Simulation summary

In experiments on unstrained Ga2O3 (β, C2/m), the smallest direct gap is 4.9 eV (ARPES).
Q: What does evGW@r2SCAN give for gallium sesquioxide (Ga<sub>2</sub>O<sub>3</sub>) in R-3 (in the Al<sub>2</sub>O<sub>3</sub> lattice)?
A: The theoretical E<sub>g</sub> (direct) is 7.359 eV.

Q: What does B3LYP give for Al2NP in Pmn21 (at 3 GPa)?
A: The theoretical E<sub>g</sub> (direct) is 1.677 eV.

Q: What does r2SCAN+rVV10 give for NbVO5 in Pmn21?
A: The theoretical E<sub>g</sub> (direct) is 2.360 eV.

Measurements on ScVO4 (I41/amd) find an optical gap of 3.49 eV (77 K, lowest band of the luminescence excitation spectrum).
Task: estimate the GW (G0W0 from r2SCAN) result for zircon-type scandium orthovanadate.
Answer: theoretical E<sub>g</sub> (direct) 4.591 eV

Task: estimate the WC result for Na<sub>4</sub>BaP<sub>2</sub> in R-3m (in the Na<sub>4</sub>BaAs<sub>2</sub> lattice).
Answer: theoretical E<sub>g</sub> (direct) 0.719 eV

Task: estimate the RS-DDH result for MgAcSnBr in R-3m.
Answer: theoretical E<sub>g</sub> (direct) 1.496 eV

Q: What does DSH give for Sn3Ge2S10 in P-3m1?
A: The theoretical E<sub>g</sub> (direct) is 2.179 eV.

Task: estimate the sX-LDA result for Ge3Si in R3m.
Answer: theoretical E<sub>g</sub> (direct) 0.687 eV

Q: What does HSE06 give for Mg<sub>4</sub>ZnCdS<sub>6</sub> in C2/m (at p = 5 GPa)?
A: The theoretical E<sub>g</sub> (direct) is 2.746 eV.

Q: What does RS-DDH give for half-Heusler ZrRhBi (ε<sub>biax</sub> = +2% in the (001) plane)?
A: The theoretical E<sub>g</sub> (direct) is 1.140 eV.

Task: estimate the M06-SX result for 1T-platinum disulphide (at p = 1.5 GPa).
Answer: theoretical E<sub>g</sub> (direct) 1.685 eV

Experiment gives MoO3 (orthorhombic alpha-MoO3, Pnma) a smallest direct gap of 3.2 eV (nanostructure, diffuse reflectance spectroscopy).
Q: What does DD-r2SCANH give for β′-molybdic anhydride (ε<sub>biax</sub> = +2% in the (001) plane)?
A: The theoretical E<sub>g</sub> (direct) is 2.825 eV.

Task: estimate the DD-r2SCANH+SOC result for TiGeO<sub>4</sub> in I4<sub>1</sub>/a.
Answer: theoretical E<sub>g</sub> (direct) 4.627 eV

Task: estimate the HSE06 result for Cu2CdGeS2Se2 in Fmm2 (-1.2% biaxial strain in the (001) plane).
Answer: theoretical E<sub>g</sub> (direct) 1.286 eV, elastic strain energy 1.601 meV per atom and average in-plane stress (tensile positive) -0.995 GPa

In the lab, unstrained BaHgSe2 (Pmc21) shows a band gap of 1.56 eV (optical diffuse reflectance spectroscopy).
Q: What does r2SCAN give for BaHgSe<sub>2</sub> in Amm2 (+2% uniaxial deformation along [100])?
A: The theoretical E<sub>g</sub> (direct) is 1.521 eV.

Task: estimate the HSE06 result for CsRbTeF6 in P3 (+0.5% biaxial strain in the (0001) plane).
Answer: theoretical E<sub>g</sub> (direct) 6.266 eV

Task: estimate the SCAN result for NaYO2 in R3m.
Answer: theoretical E<sub>g</sub> (direct) 4.673 eV

Q: What does HSE06 give for scandium orthoaluminate (ScAlO<sub>3</sub>) in P2<sub>1</sub>/m?
A: The theoretical E<sub>g</sub> (direct) is 6.944 eV.

Task: estimate the HSE06 result for MgBeZnSe<sub>3</sub> in P3m1.
Answer: theoretical E<sub>g</sub> (direct) 3.176 eV

Task: estimate the HSE06 result for GeZr<sub>2</sub>S<sub>3</sub>Se<sub>3</sub> in P3m1 (ε<sub>biax</sub> = -0.75% in the (10-10) plane).
Answer: theoretical E<sub>g</sub> (direct) 1.441 eV

Q: What does HSE06 give for Cd<sub>3</sub>S<sub>2</sub>Te in I-4m2?
A: The theoretical E<sub>g</sub> (direct) is 1.444 eV.

Q: What does HSE06+D3(BJ) give for SnPt2S2Se4 in C2/m?
A: The theoretical E<sub>g</sub> (direct) is 1.431 eV, the shear modulus (VRH average) is 35.74 GPa, the VRH-averaged elastic modulus E is 87.94 GPa and the ν<sub>VRH</sub> is 0.230.

In experiments on unstrained ZrO2 (monoclinic, P21/c), the smallest direct gap is 5.3 eV (electron energy loss spectroscopy).
Task: estimate the HSE06 result for ferroelectric orthorhombic zirconium(IV) oxide (+1% biaxial strain parallel to (010), zero out-of-plane strain).
Answer: theoretical E<sub>g</sub> (direct) 5.600 eV

Q: What does r2SCANh give for aluminium monotelluride (AlTe) in R-3m (ε<sub>biax</sub> = +0.75% in the (0001) plane)?
A: The theoretical E<sub>g</sub> (direct) is 2.275 eV.